crystal & space group & case & method & remark & result & observed \\
\hline
reidite (ZrSiO₄) & #88 & ε_biax = -0.5% in the (001) plane & rigid-ion Morse (force field) & - & average volume per atom 10 Å3/atom & unstrained ZrSiO4 (I41/a): volume = 10.09 Å³/atom (diffraction) \\
Lu1 O3 Y1 & #155 & - & DFT (PBE) & without LO-TO splitting & highest phonon wavenumber at q = 0 (without LO–TO splitting) 576 cm⁻¹ & - \\
RhCu5Al6 & Pmmm & - & rev-vdW-DF2 & doubtful & electronic DOS in a window of about ±0.4 eV centered on the Fermi energy 0.233 states/eV per atom & - \\
Cd1 S3 Zn2 & #156 & - & DFT (PBE) & - & reciprocal of the direction-averaged inverse hole effective mass 0.482 m_0 & - \\
scheelite-type ZrGeO₄ & - & ε_biax = -1.2% in the (110) plane & PET-MAD-S 1.6 (machine-learned potential) & - & average volume per atom 10 Å3/atom & unstrained ZrGeO4 (I41/a): volume = 10.41 Å³/atom (diffraction) \\
LaRu3Si2 & P6/mmm & - & DFT (PBEsol) & - & E_f -0.6 eV/atom & - \\
Cr1 F5 Li2 & #15 & - & PBE+U & - & average volume per atom 11 Å3/atom & - \\
Mn1 Se1 & #225 & - & DFT (PBEsol) & - & average volume per atom 19 Å3/atom & Mn1 Se1 (P63mc): volume = 24.70 Å³/atom (diffraction) \\
HfZrNb2O8 & Amm2 & - & HSE06 hybrid DFT & - & theoretical band gap 0.0 eV & - \\
LaScBr4Cl2 & Pm & +1.5% uniaxial strain along [001] & HSEsol & - & theoretical band gap 3.6 eV & - \\
C1 O2 & #154 & under 2.5 GPa & DFT (PBEsol) & - & effective mass of electrons 1.07 m_0 & - \\
SnSi7Ge8 & Cm & -2.4% biaxial strain in the (100) plane & MACE-MPA-0 (machine-learned potential) & - & average volume per atom 22 Å3/atom & - \\
Cr1 P1 & #194 & - & DFT (PBEsol) & - & E_f -0.1 eV/atom & Cr1 P1 (Pnma): formation enthalpy = -124 kJ/mol (give or take 0.044, at 298 K, by chemical transport) \\
NaLaZr2O6 & I-42m & - & rev-vdW-DF2 & - & reciprocal of the direction-averaged inverse hole effective mass 1.272 m_0 & - \\
Ta2Br & C2/m & on the lattice of Ta2Cl & r2SCAN meta-GGA & - & electronic DOS in a window of about ±0.2 eV centered on the Fermi energy 0.635 states/eV per atom; average electron speed at the Fermi level 4.307 10⁵ m/s & - \\
FeCoPdRh & Pmmm & on the lattice of FeCoPdNi & DFT-LDA & - & electronic DOS in a window of about ±0.2 eV centered on the Fermi energy 1.148 states/eV per atom; average electron speed at the Fermi level 3.017 10⁵ m/s; DOS spin polarization near E_F 14.65 %; highest spin moment of any atom 2.579 Bohr magnetons & - \\